| Compound | Symmetry | Case | Theory | Remark | Result | lab value |
|---|---|---|---|---|---|---|
| Au$_{4}$Ga$_{2}$Sn$_{4}$BiSb | #111 | - | RPBE+SOC | - | computed band gap 0.00 eV | - |
| AgCuSn | #139 | $\mathrm{Au_{Cu}}$ center, 10% Au | PBE+D3 | - | electronic DOS in a window of about ±0.4 eV centered on the Fermi energy 0.325 states/eV per atom | - |
| HfTaNbC3 | Imm2 | (010) surface, 9.0 Å film | PBEsol | - | work function φ 3.52 eV | - |
| ZrTiSiGe | #6 | $\mathrm{C_{i}}^{0}$ center, 32-atom cell | PBEsol | - | electronic DOS in a window of about ±0.4 eV centered on the Fermi energy 0.397 states/eV per atom | - |
| Ti$_{4}$Pt$_{3}$NiSi$_{8}$ | #6 | $\mathrm{V_{Si}}^{0}$ center (next to 4 Pt and 2 Ti), 32-atom cell | PBEsol | - | electronic DOS in a window of about ±0.4 eV centered on the Fermi energy 0.618 states/eV per atom | - |
| HfTiO4 | C2/m | Bi substituting for Ti, 16.7% Bi | r2SCAN | - | cell length a 12.82 Å; unit-cell parameter b 3.881 Å; c-axis length 6.856 Å; ⟨d$_{NN}$⟩ (dopant site, 6-fold coordination) 2.216 Å; relative change in mean atomic volume 3.377 % | - |
| CsNa$_{2}$BO$_{3}$ | #59 | - | MACE-MPA-0 (machine-learned potential) | - | enthalpy of formation -2.06 eV atom⁻¹ | - |
| ordered GaP$_{0.8}$As$_{0.2}$(010) slab | #8 | 7.8 Å film | HSE06@PBE | - | computed smallest direct gap 2.162 eV | GaP0.8As0.2 (alloy, F-43m): smallest direct gap 2.44 eV (polycrystal, 1e+17 carriers per cm³, 300 K, electroreflectance) |
| CdTaVO6 | Cm | (010) surface, 7.4 Å film | CHGNet 0.3.0 (machine-learned potential) | - | specific surface energy 0.47 J/m² | - |
| PtNi$_{3}$Al$_{4}$ | #65 | - | MACE-MPA-0 (machine-learned potential) | - | enthalpy of formation -0.72 eV atom⁻¹ | - |
| 3R-CuInO$_{2}$(11$\bar{2}$0) slab | - | 8.4 Å film | PBE | - | IP 4.61 eV | - |
| GaAlPSb | #156 | - | PBE+D3(BJ) | doubtful: it includes the strain energy of another functional's geometry | enthalpy of formation -0.18 eV atom⁻¹ | - |
| LiAsF$_{6}$ | #148 | $\mathrm{Sb_{As}}$ center, 1 in 4 | WC | - | energy of substitution -0.89 eV | - |
| MoN | P63/mmc | - | LDA | - | atomic volume 9.7 Å^3/atom | MoN (P63mc): volume 10.01 Å³/atom (diffraction) |
| rutile IrO$_{2}$(110) slab | - | 9.6 Å film | r2SCAN | - | electronic DOS in a window of about ±0.2 eV centered on the Fermi energy 0.597 states/eV per atom | - |
| cubic ScN(001) slab | - | 15.8 Å film | PBE | - | mean distance to the closest neighbouring atom 2.218 Å; film thickness measured between the outermost atomic centers 13.43 Å; shortest interatomic distance 2.181 Å | - |
| W$_{2}$MoGeSi$_{5}$ | #8 | $\mathrm{V_{Si}}^{0}$ center (next to 1 Mo, 5 Si and 4 W), 27-atom cell, from the pure elements | PET-OMat-S (machine-learned potential) | - | E$_{form}$ 2.27 eV | - |
| MgC2 | I4/mmm | (001) surface, 8.4 Å film | PBE | - | mean distance to the closest neighbouring atom 1.574 Å; film thickness measured between the outermost atomic centers 6.915 Å; shortest interatomic distance 1.259 Å | - |
| Cd$_{5}$S$_{3}$SeTe | #160 | - | Stillinger-Weber (force field) | - | bulk modulus K 55 GPa | - |
| CoPtNi | #156 | $\mathrm{Ni_{Co}}^{0}$ center, 27-atom cell, from the pure elements | PBE | - | E$_{form}$ -0.06 eV | - |
| FeB-type TiSi | Pnma | (100) surface, 12.9 Å film | PBE | - | electronic DOS in a window of about ±0.2 eV centered on the Fermi energy 0.524 states/eV per atom | - |
| ordered Ge$_{0.5}$Si$_{0.5}$O$_{2}$ | #65 | $\mathrm{Al_{Si}}$ center, under +1% of biaxial strain in the (001) plane ({001} on the underlying tetragonal axes), 1 in 4 | PBEsol | - | cell length a 6.145 Å; unit-cell parameter b 6.202 Å; c-axis length 2.795 Å; ⟨d$_{NN}$⟩ (dopant site, 6-fold coordination) 1.886 Å; relative change in mean atomic volume 1.089 % | - |
| Cs$_{3}$TlPb$_{4}$Br$_{12}$ | #6 | - | PBE | - | atomic volume 39.3 Å^3/atom | - |
| PtTa$_{2}$S$_{2}$Se$_{4}$ | - | 2D sheet | r2SCAN+rVV10 | doubtful | work function φ 5.47 eV | - |